Calculated properties

intermetallic Lu2Y in #166 by RPBE => density of states within about 0.2 eV of the Fermi energy 1.480 states/eV per atom, mean Fermi speed 2.655 10⁵ m/s
t-Se, +1.5% axial strain in the [11-20] direction by PBE+D3 => calculated band gap Eg 0.5 eV; vs measured: unstrained Se (P3121): band gap = 1.85 eV
hcp Mg in #194 by PET-OMat-S (machine-learned potential) => G_Hill 19.68 GPa, Young's modulus E in the Hill approximation 48.84 GPa, ΔE relative to R-3m -3.98 meV per atom, Poisson's ratio (Hill) 0.241, isotropic aggregate VP 5.691 km s⁻¹, transverse acoustic velocity vT in polycrystalline form 3.325 km s⁻¹; vs measured: shear modulus = 17.3 GPa (A3, 298 K), Young's modulus = 44.7 GPa (hexagonal, 298 K), Poisson's ratio = 0.291, longitudinal speed of sound = 5770 m/s (mean value), transverse speed of sound = 3090 m/s
InGaSSe in P-6m2 by rVV10 (remark: without LO-TO splitting) => highest-frequency Γ mode without LO–TO splitting 300 cm⁻¹
gallium indium oxide GaInO3 in #161, biaxial ε∥ = +3%, (0001) plane by PBE => direction-averaged hole mass mh (harmonic mean) 1.853 mₑ, average of the two in-plane principal stresses (tension taken as positive) 9.929 GPa
rock-salt ScAs in Fm-3m by BLYP => V/N 22 Å^3/atom; vs measured: volume = 20.39 Å³/atom (diffraction)
Zn2CdS2Se in #156 by WC (remark: doubtful: it includes the strain energy of another functional's geometry) => formation energy -0.7 eV/atom
2H-WS2, biaxial ε∥ = +3%, (0001) plane by LDA => min. optical phonon freq. at Γ (imag. as negative) 26.50 cm⁻¹
monoclinic ZrO2, +1.5% axial strain in the [010] direction by PBEsol => unit cell dimension a 5.091 Å, b-axis length 5.290 Å, lattice constant c 5.255 Å, volumetric mass density 5.861 g cm⁻³, average nearest-neighbor distance ⟨dNN⟩ 2.088 Å, minimum first-shell distance around Zr 2.056 Å; vs measured: ZrO2 (P21/c): a = 5.151, b = 5.212, c = 5.317 Å (high-resolution neutron powder diffraction, on the paper's own axes); unstrained ZrO2 (α, P21/c): density = 5.68 g/cm³
tantalum tungsten nitride TaWN2 in #25, biaxial ε∥ = +3%, (100) plane by PBE => unit cell dimension a 2.843 Å, b-axis length 3.000 Å, lattice constant c 5.194 Å, volumetric mass density 14.73 g cm⁻³, average nearest-neighbor distance ⟨dNN⟩ 2.238 Å, minimum first-shell distance around W 2.234 Å
intermetallic Ti4Ir7Co in #12, pressure: 10 GPa by PBE => density of states within about 0.4 eV of the Fermi energy 1.183 states/eV per atom
barium aluminum zirconium oxide BaAl2ZrO6 in #155 by MACE-MPA-0+D3(BJ) (machine-learned potential) => min. optical phonon freq. at Γ (imag. as negative) -252.5 cm⁻¹
InBN2 in #187 by rVV10 => volumetric mass density 4.063 g cm⁻³, average nearest-neighbor distance ⟨dNN⟩ 1.887 Å, unit cell dimension a 3.269 Å, mean distance d_avg of the 3 nearest atoms from the In site 1.887 Å
indium selenide InSe, 2D slab by PBE => electron band mass 0.18 mₑ
Rb2KNbO8 in I-42m by MACE-MPA-0 (machine-learned potential) => bulk modulus K 37 GPa
scandium cobalt silicide ScCoSi in #62, -2.25% axial strain in the [100] direction by PBEsol => unit cell dimension a 6.245 Å, b-axis length 3.959 Å, lattice constant c 6.815 Å, volumetric mass density 5.202 g cm⁻³, average nearest-neighbor distance ⟨dNN⟩ 2.419 Å, minimum first-shell distance around Sc 2.683 Å; vs measured: ScCoSi (Pnma): a = 6.401 Å (powder, Guinier X-ray diffraction, on the paper's own axes)
ordered Zr0.5Ti0.5N in #123, biaxial ε∥ = +2.4%, (001) plane by PBE => unit cell dimension a 3.226 Å, lattice constant c 4.386 Å, volumetric mass density 6.078 g cm⁻³, average nearest-neighbor distance ⟨dNN⟩ 2.193 Å, minimum first-shell distance around Ti 2.193 Å, largest Ti–ligand distance in the first coordination shell 2.281 Å
lead strontium zirconium oxide PbSrZr2O6 in #65 by r²SCAN => direction-averaged hole mass mh (harmonic mean) 0.552 mₑ
ordered Sn0.25Si1.25Ge0.5C in #156 by r²SCAN (remark: doubtful: it includes the strain energy of another functional's geometry) => formation energy 0.3 eV/atom
γ-Ge3N4 in #227 by PBE => unit cell dimension a 8.313 Å, volumetric mass density 6.334 g cm⁻³, average nearest-neighbor distance ⟨dNN⟩ 1.945 Å; vs measured: a = 8.213 Å (powder, X-ray diffraction), density = 6.57 g/cm³ (γ, spinel)
platinum cobalt germanide Pt4Co2Ge3 in #38, biaxial ε∥ = +1%, (001) plane by PBE => unit cell dimension a 3.712 Å, b-axis length 11.02 Å, lattice constant c 6.461 Å, volumetric mass density 14.02 g cm⁻³, average nearest-neighbor distance ⟨dNN⟩ 2.445 Å, minimum first-shell distance around Ge 2.385 Å
ordered Ca0.5Sr0.5TiO3 in #25, +1.5% axial strain in the [100] direction by PBE => unit cell dimension a 3.940 Å, b-axis length 7.747 Å, lattice constant c 4.027 Å, volumetric mass density 4.315 g cm⁻³, average nearest-neighbor distance ⟨dNN⟩ 2.023 Å, minimum first-shell distance around Ca 2.442 Å
wurtzite AlSb, (0001) in-plane biaxial strain of +2.25%, no out-of-plane cell relaxation by PBE+D3 => direction-averaged hole mass mh (harmonic mean) 0.184 mₑ; vs measured: unstrained AlSb (F-43m): hole mass = 0.4 m_e (mean value)
ZrGeO4 in #65 by rigid-ion Morse (force field) => G_Hill 135.2 GPa, Young's modulus E in the Hill approximation 348.4 GPa, Poisson's ratio (Hill) 0.288, isotropic aggregate VP 8.931 km s⁻¹, transverse acoustic velocity vT in polycrystalline form 4.870 km s⁻¹, θD^el 725.8 K
Zn3SSeTe in #156 by PBEsol => θD^el 270.2 K
zirconium chloride ZrCl4 in #13, pressure: 2 GPa by PBE+D3(BJ) => V/N 25 Å^3/atom; vs measured: ZrCl4 (P2/c) at ambient pressure: volume = 27.82 Å³/atom (diffraction)
ordered BaZr0.5Ti0.5O3 in #123, +1% axial strain in the [110] direction by PBEsol => V/N 14 Å^3/atom
ordered Ge1.5Si1.5N4 in #5, +2.4% axial strain in the [001] direction by PBE (remark: doubtful) => direction-averaged hole mass mh (harmonic mean) 1.411 mₑ
CoV2RuO6 in R3, -1% biaxial strain in the (0001) plane by LDA => density of states within about 0.2 eV of the Fermi energy 0.602 states/eV per atom, near-EF spin polarization 78.68 %, maximum atom-resolved spin moment 1.276 μ_B
intermetallic HfCu5 in #216, pressure: 10 GPa by PBEsol => density of states within about 0.2 eV of the Fermi energy 0.543 states/eV per atom
As4P3I3, 2D slab by HSE06@PBE => calculated band gap Eg 0.6 eV
Ca2BiH in P-6m2, at 6 GPa by r²SCAN => electron band mass 1.06 mₑ